DFT results

| crystal | symmetry | system | method | remark | result | observed |
|---|---|---|---|---|---|---|
| Pb4SSeTe2 | Pmm2 | -0.8% biaxial strain in the (010) plane | r²SCAN | - | length of lattice vector a 4.404 Å; b 6.369 Å; c lattice constant 8.845 Å; density ρ 7.999 g/cm3; average nearest-neighbor distance 3.058 Å; shortest Se–X distance (X in the first shell) 3.031 Å | - |
| Ca2Cr3O8Y | P4/mmm | - | PBE+U | - | net spin moment 0.00 Bohr magnetons per atom | - |
| CuVP2S6 | C2 | - | rev-vdW-DF2 | - | near-Fermi-level density of states (DOS, window half-width ≈ 0.2 eV) 0.495 states/eV per atom; spin polarization P close to the Fermi level 98.46 %; highest spin magnetic moment among all atomic sites 1.878 μB | - |
| SSeZr | P-6m2 | on the lattice of MoSSe | PBE+D3(BJ) | - | near-Fermi-level density of states (DOS, window half-width ≈ 0.2 eV) 0.582 states/eV per atom | - |
| layered Li2MnO3 | C2/m | - | r²SCAN | - | highest spin magnetic moment among all atomic sites 2.880 μB | ordered moment 2.345 μB (for Mn, 6 K, neutron powder diffraction) |
| BaHf2O6Sr | P4/mmm | -0.75% biaxial strain in the (001) plane | PBEsol | - | strain along the (001) plane normal 0.339 % | - |
| ordered WS1.5Se0.5 | Cm | - | PBE+D3(BJ) | - | volume per atom 18.0 Å³ per atom | - |
| AlGaSSe | P3m1 | -1.2% biaxial strain in the (0001) plane | GW (G0W0@PBE) | - | calculated lowest direct band-gap energy E_dir 3.075 eV | - |
| NbReSi4 | C2/m | - | PET-OMAD-S (machine-learned potential) | without LO-TO splitting | top zone-centre optical mode 402 cm^-1 | - |
| ordered Ge0.125Si0.875 | Cm | - | HSE06@PBE | - | calculated lowest direct band-gap energy E_dir 1.231 eV | - |
| Co2NbNiSi2 | Pmn21 | - | RPBE | - | near-Fermi-level density of states (DOS, window half-width ≈ 0.4 eV) 0.755 states/eV per atom | - |
| Au3Pd3Sn2 | R-3m | - | PBE | - | length of lattice vector a 4.600 Å; c lattice constant 23.73 Å; density ρ 13.15 g/cm3; average nearest-neighbor distance 2.780 Å | - |
| SnSe | Fm-3m | on the lattice of GeSe | r²SCAN | - | shear modulus (VRH average) 43.51 GPa; VRH-averaged elastic modulus E 116.2 GPa; elastic stiffness coefficient c11 304.1 GPa; elastic stiffness coefficient c12 24.01 GPa; elastic stiffness coefficient c44 14.35 GPa; Poisson's ratio (Hill) 0.335 | unstrained SnSe (Pnma): shear modulus 9.7 GPa (ultrasonic pulse echo); unstrained SnSe (α, Pnma): Young's modulus 39 GPa, Poisson's ratio 0.22 |
| N2SiZn | P3m1 | +2.25% biaxial strain in the (0001) plane | GW (G0W0@PBE) | - | calculated E_g 1.22 eV | - |
| IInMgS2 | P2/m | - | PET-MAD-S 1.6 (machine-learned potential) | - | shear modulus (VRH average) 13.29 GPa; VRH-averaged elastic modulus E 35.23 GPa | - |
| MoNTi | I-4m2 | on the lattice of WMoN | PBE | - | calculated E_g 0.00 eV | - |
| Nb7Co6 | R-3m | - | PBEsol | - | near-Fermi-level density of states (DOS, window half-width ≈ 0.4 eV) 1.057 states/eV per atom | - |
| β-BMn | - | - | PBE | - | net spin moment 0.91 Bohr magnetons per atom | saturation moment per atom 0.915 μB (orthorhombic FeB-type, ceramic, 5 K, SQUID magnetic hysteresis) |
| C2O6Sn | C222 | - | HSE06@PBE | - | calculated lowest direct band-gap energy E_dir 4.278 eV | - |
| Li8PbO6 | R-3 | - | PBE | - | static ε_r 12.9 | - |
| Ga5P4As | R3m | - | SevenNet-l3i5 (machine-learned potential) | - | shear modulus (VRH average) 36.92 GPa; VRH-averaged elastic modulus E 94.01 GPa; elastic stiffness coefficient c11 126.1 GPa; elastic stiffness coefficient c12 46.14 GPa; elastic stiffness coefficient c13 36.30 GPa; elastic stiffness coefficient c33 132.0 GPa | - |
| SeTeV | - | isolated sheet | PBEsol | - | E_vac − E_CBM 5.18 eV | - |
| Co2NiRuSi4 | R-3m | -3.6% uniaxial strain along [11-20], other dimensions held | PBE | - | near-Fermi-level density of states (DOS, window half-width ≈ 0.2 eV) 0.372 states/eV per atom; E(ε) − E(0) 15.29 meV/atom; uniaxial stress (tension positive) -12.31 GPa | - |
| Pd | Fm-3m | - | EAM (force field) | - | shear modulus (VRH average) 49.37 GPa; VRH-averaged elastic modulus E 136.6 GPa; elastic stiffness coefficient c11 232.7 GPa; elastic stiffness coefficient c12 175.7 GPa; elastic stiffness coefficient c44 71.28 GPa; Poisson's ratio (Hill) 0.383 | shear modulus 43 GPa (polycrystal), Young's modulus 117 GPa (fcc), C11 227.1 GPa (single crystal, 300 K), C12 176.1 GPa (0 K, adiabatic), C44 71.37 GPa (single crystal, 293 K, ultrasonic), Poisson's ratio 0.39 (fcc, 298 K, annealed) |
| ordered Ga0.75Al0.25As | R3m | +4.5% uniaxial strain along [1-100] | PBEsol | - | length of lattice vector a 4.133 Å; c lattice constant 38.94 Å; density ρ 4.773 g/cm3; average nearest-neighbor distance 2.457 Å; shortest As–X distance (X in the first shell) 2.452 Å; longest As bond length in the first coordination shell 2.509 Å | - |
| SiTa | I-4m2 | on the lattice of SiGa | PBE | - | calculated E_g 0.00 eV | - |
| Fe2LaO6Ti | P3m1 | - | r2SCAN+rVV10 | doubtful: it includes the strain energy of another functional's geometry | ΔE_f -2.38 eV/atom | - |
| ordered Ge0.25Si0.75O2 | Pmmm | - | SevenNet-l3i5 (machine-learned potential) | - | energy per atom referenced to the Immm atomic arrangement 11.08 meV/atom | - |
| O2Rh | I41/amd | - | PBEsol | - | volume per atom 11.8 Å³ per atom | - |
| MoSe5Te3W3 | P3m1 | +3% shear strain between [11-20] and [0001] | rev-vdW-DF2 | - | calculated lowest direct band-gap energy E_dir 0.636 eV | - |
| Ge4SSe2Te | Pm | +4.5% uniaxial strain along [010], other dimensions held | HSE06@PBE | - | calculated E_g 0.94 eV | - |
| AsO6Pb2V | Pmm2 | - | LAK | - | net spin moment 0.06 Bohr magnetons per atom | - |